compound  symmetry  measured  method  mean atomic volume [Å3/atom]
O3-NaRhO2  No. 166  volume = 10.75 Å³/atom (diffraction)  DFT-PBE  11.4